First-principles data

Formula & Space group & System & observed & Method & Remark & Mean atomic volume [Å3/atom] \\
\hline
HfNb3O8 & C2/m & - & - & PET-OMat-S (machine-learned potential) & - & 12 \\
hexagonal close-packed Tl & - & under 4.5 GPa pressure & Tl (P63/mmc) at ambient pressure: volume = 28.57 Å³/atom (297 K, diffraction) & r²SCAN & - & 27 \\
BaAl2HfO6 & R3 & - & - & PBE & - & 12 \\
ordered Ga0.5Al0.5P & P3m1 & under 10 GPa pressure & - & r²SCAN & - & 19 \\
LiMnO2 & P2/c & under 4 GPa pressure & LiMnO2 (Pmmn) at ambient pressure: volume = 9.23 Å³/atom (diffraction) & PBE & - & 9 \\
ordered Sn0.8Ge0.2Se0.2Te0.8 & R3m & under 1.5 GPa pressure & - & PET-OMat-S (machine-learned potential) & - & 30 \\
TiMo2ReS8 & Pmm2 & biaxially strained by +1% in the (010) plane & - & PBE+D3(BJ) & - & 17 \\
ordered Ga0.5Al0.5P0.25As0.75 & Cm & -2% uniaxial strain parallel to [100] & - & PBEsol & - & 22 \\
TiSi2O6 & C222 & biaxially strained by -0.75% in the (100) plane & - & optB88-vdW & - & 16 \\
ordered ScIn0.5Ga0.5O3 & R3 & - & - & r²SCAN & - & 12 \\
Co3NiSi8 & Pm-3m & biaxially strained by -4.5% in the (110) plane & - & PBE & - & 12 \\
Y3Sc2GaN6 & P3m1 & biaxially strained by +0.8% in the (11-20) plane & - & MACE-MPA-0 (machine-learned potential) & - & 13 \\
ordered ZrSe1.5S0.5 & Cm & biaxially strained by +0.5% in the (100) plane & - & GFN1-xTB (tight binding) & doubtful: it relaxed to a cell whose proportions differ from the given one's by over 8% & 24 \\
Ge3Si5 & Amm2 & - & - & WC & - & 21 \\
NdBC & I4mm & - & - & PBEsol & - & 15 \\
WMo3Se8 & P-6m2 & +0.5% uniaxial strain along [1-100] & - & rev-vdW-DF2 & - & 21 \\
beta-BiI & C2/m & - & volume = 39.78 Å³/atom (diffraction) & LDA & - & 38 \\
Lu2MnS4 & Fd-3m & - & volume = 23.26 Å³/atom (diffraction) & PET-OMat-S+D3(BJ) (machine-learned potential) & - & 22 \\
TiNiGe2Si2 & F222 & - & - & PBEsol & - & 14 \\
ordered Ba0.5Sr0.5Zr0.5Hf0.5O3 & Pmmm & under 7.5 GPa pressure & - & LDA & - & 13 \\
zinc blende GaN & - & - & GaN (P63mc): volume = 11.52 Å³/atom (diffraction) & LDA & - & 11 \\
W3Ag & P2/m & +2% biaxial strain in the (010) plane & - & EAM (force field) & - & 17 \\
ordered ZnS0.8Se0.2 & R3m & - & - & PET-OMAD-S (machine-learned potential) & - & 20 \\
Nb3W2Mo & P3m1 & -0.8% uniaxial strain parallel to [11-20] & - & PET-OMat-S (machine-learned potential) & - & 17 \\